Compound	Space group	System	Theory	Remark	Result	lab value
4H-Ge	-	-	optB88-vdW	-	volume 24 Å³/atom	Ge (Fd-3m): volume 22.63 Å³/atom (diffraction)
In<sub>2</sub>GeSiO<sub>7</sub>	Cm	-	SevenNet-0+D3(BJ) (machine-learned potential)	-	volume 13 Å³/atom	-
Zn3GeO4	R3m	-	DFT (LDA)	-	volume 12 Å³/atom	-
NaPO<sub>3</sub>	R-3c	biaxially strained by +1.5% in the (0001) plane	SevenNet-0 (machine-learned potential)	-	volume 15 Å³/atom	unstrained NaPO3 (P21/c): volume 13.00 Å³/atom (diffraction)
Nb<sub>2</sub>LiNaO<sub>6</sub>	R3	-	DFT (PBEsol)	-	computed band gap 3.1 eV	-
Li4Cr3NiO8	R-3m	-	DFT (PBEsol)	not the ground state	computed band gap 0.0 eV	-
Mo<sub>3</sub>Ti<sub>3</sub>C<sub>4</sub>Si<sub>2</sub>	P3m1	-	DFT (PBEsol)	-	density of states within about 0.4 eV of the Fermi level 0.494 states/eV per atom	-
ordered InSb<sub>0.25</sub>As<sub>0.75</sub>	P-43m	-	rSCAN	-	volume 30 Å³/atom	-
ordered AlSe<sub>0.75</sub>S<sub>0.25</sub>	P3m1	-	PET-OMAD-S+D3(BJ) (machine-learned potential)	-	lowest optical phonon at the zone centre (negative if imaginary) -35.23 cm⁻¹	-
ordered MnS<sub>0.5</sub>Se<sub>0.5</sub>	P3m1	-	WC	not the ground state; doubtful	density of states within about 0.2 eV of the Fermi level 0.409 states/eV per atom; spin polarisation near the Fermi level -39.25 %	-
B<sub>6</sub>P	R-3m	biaxially strained by -2% in the (10-10) plane	DFT (PBEsol)	without LO-TO splitting	highest zone-center phonon frequency 1109 cm-1	-
Ni<sub>4</sub>K<sub>2</sub>O<sub>7</sub>	P-31m	-	DFT (r2SCAN)	-	net magnetic moment 0.0 μB/atom	-
GeSc2Se2Te2	C2	C2 order	AM05	doubtful: it includes the strain energy of another functional's geometry	energy relative to the Imm2 order -0.800 meV/atom	-
trigonal Te	-	applied [1-100]–[0001] shear of +1.5%	PBE+D3(BJ)	without LO-TO splitting	highest zone-center phonon frequency 129 cm-1	unstrained Te (P3121): highest zone-centre phonon 141.2 cm⁻¹ (powder, Raman)
GaAlSb2	Pmc21	-	HSE06@PBE	-	computed band gap 1.0 eV	-
GaNi<sub>2</sub>Nb	P4/mmm	-	rSCAN	-	density of states within about 0.2 eV of the Fermi level 0.648 states/eV per atom; mean Fermi velocity 4.657 10⁵ m/s	-
PbS	Cmcm	-	HSE06@PBE	-	computed band gap 1.5 eV	PbS (NaCl type, Fm-3m): band gap 0.42 eV (300 K, direct)
SnGe<sub>2</sub>N<sub>4</sub>	Pm	uniaxially strained by -1.5% along [100]	MACE-MPA-0 (machine-learned potential)	-	volume 14 Å³/atom	-
TaHfN<sub>2</sub>	C2	-	DFT (PBEsol)	-	volume 11 Å³/atom	-
Ni3Pd	Fm-3m	at 4 GPa	DFT (PBE)	-	density of states within about 0.2 eV of the Fermi level 1.516 states/eV per atom; spin polarisation near the Fermi level -64.06 %; largest spin moment on one atom 0.651 μB	-
Al<sub>2</sub>Th<sub>3</sub>	P4/mbm	+3% biaxial strain parallel to (001), zero out-of-plane strain	PET-MAD-S 1.6 (machine-learned potential)	-	energy relative to the unstrained cell 21.97 meV/atom; mean in-plane stress, positive in tension 4.043 GPa	-
CuCoGeSi	Pm	uniaxially strained by +1.6% along [010]	DFT (PBEsol)	-	lattice constant a 5.229 Å; lattice constant b 3.440 Å; lattice constant c 5.768 Å; density 7.143 g/cm³; mean distance to the nearest neighbour 2.311 Å; shortest distance from Ge to its first shell of neighbours 2.313 Å	-
rock-salt ScN	Fm-3m	-2.4% uniaxial strain along [110], other dimensions held	DFT (PBEsol)	-	density of states within about 0.2 eV of the Fermi level 0.033 states/eV per atom; energy relative to the unstrained cell 9.786 meV/atom; uniaxial stress, positive in tension -11.34 GPa	-
Zr<sub>2</sub>HfN<sub>3</sub>	Cm	uniaxially strained by +2.4% along [001]	DFT (PBEsol)	-	density of states within about 0.4 eV of the Fermi level 0.259 states/eV per atom; energy relative to the unstrained cell 6.970 meV/atom; uniaxial stress, positive in tension 7.892 GPa	-
orthorhombic AuCl2K	Amm2	-	DFT (PBEsol)	-	density 5.084 g/cm³; mean distance to the nearest neighbour 2.680 Å; lattice constant a 3.868 Å; lattice constant b 3.784 Å; lattice constant c 13.70 Å; mean distance from the K site to its 6 nearest neighbours 3.046 Å	-
In<sub>6</sub>P<sub>5</sub>As	Pmm2	-	GFN1-xTB (tight binding)	without LO-TO splitting	highest zone-center phonon frequency 348 cm-1	-
GaInAsP	Cm	-	HSE03	-	computed band gap 0.8 eV	-
HfSnGe2O8	I-4	-	MACE-MPA-0+D3(BJ) (machine-learned potential)	-	lowest optical phonon at the zone centre (negative if imaginary) 124.2 cm⁻¹	-
GeSi7	Amm2	at 1.5 GPa	DFT (PBE)	-	computed band gap 0.5 eV	-
MoP	P6<sub>3</sub>/mmc	uniaxially strained by -3% along [1-100]	DFT (PBE)	-	energy relative to the unstrained cell 11.22 meV/atom; uniaxial stress, positive in tension -8.361 GPa	-
Ag3Cu3Sn2	Amm2	+1% uniaxial strain along [010], other dimensions held	DFT (PBE)	-	density of states within about 0.4 eV of the Fermi level 0.267 states/eV per atom; energy relative to the unstrained cell 0.478 meV/atom; uniaxial stress, positive in tension 1.054 GPa	-
CoNiSi4	C2/m	-4.5% biaxial strain in the (010) plane, other dimensions held	GFN1-xTB (tight binding)	-	energy relative to the unstrained cell 58.06 meV/atom; mean in-plane stress, positive in tension -16.87 GPa	-